Calculated properties

## Cd5SeTe4 (I-4m2)
CAM-B3LYP results
calculated energy gap: 3.69 eV
experimental value: Cd5SeTe4 (alloy, F-43m): band gap 1.43 eV (photoluminescence)

## AgCo4Ru5 (P4/mmm), -1% uniaxial strain parallel to [100]
DFT-HSE06 results
calculated energy gap: 0.00 eV

## BaIO6Sc (P312)
LC-ωPBE results
calculated energy gap: 9.74 eV

## F6LiNiRb2 (Fm-3m), antiferromagnetic order between adjacent (001) planes
DFT-HSE06 results
remark: doubtful: the cells may differ in a second way, such as a distortion that only some of them made, so their differences needn't come from the stated change
calculated energy gap: 2.57 eV

## Mg4Zr4NiPd7 (Cm)
DFT-HSE06 results
calculated energy gap: 0.00 eV

## Nb5Ru (Cmmm), shear strain of +3% between the [001] and [100] directions
DFT-PBEsol results
calculated energy gap: 0.00 eV

## ZrTaSn2S8 (P2/m), on the lattice of ZrTaSn2Se8
HSE06+D3(BJ) results
calculated energy gap: 0.00 eV

## AlB2-type NbB2 (P6/mmm), +6.75% shear strain between [1-100] and [11-20]
SCAN results
calculated energy gap: 0.00 eV
experimental value: unstrained NbB2 (P6/mmm): band gap 0 eV (a metal, no gap)

## Te2V (Pa-3)
rVV10 results
calculated energy gap: 0.00 eV

## GeOs3 (P63/mmc)
TASK results
calculated energy gap: 0.00 eV

## O12Ti3Y4 (R-3), using the La4Ti3O12 cell parameters
DFT-PBEsol results
calculated energy gap: 2.60 eV

## Si (C2/m), under biaxial strain of +1.2% in the (010) plane
rMS-RPBEl results
calculated energy gap: 0.75 eV
experimental value: unstrained Si (diamond cubic, Fd-3m): band gap 1.1 eV

## h-BN, uniaxially strained by -3.6% along [1-100], zero transverse strain
GW (G₀W₀@PBE) results
calculated energy gap: 5.30 eV
experimental value: unstrained BN (hexagonal, P63/mmc): band gap 6.4 eV (approximate)

## CO2 phase III, pressure: 4 GPa
DFT (LDA) results
calculated energy gap: 6.09 eV

## Kr (Fm-3m)
r2SCAN+D3(BJ) results
calculated energy gap: 8.05 eV
experimental value: Kr (solid, Fm-3m): band gap 11.6 eV (single crystal)

## AlMn (P4/mmm), ↑↑ spin arrangement
DFT-HSE06 results
calculated energy gap: 0.00 eV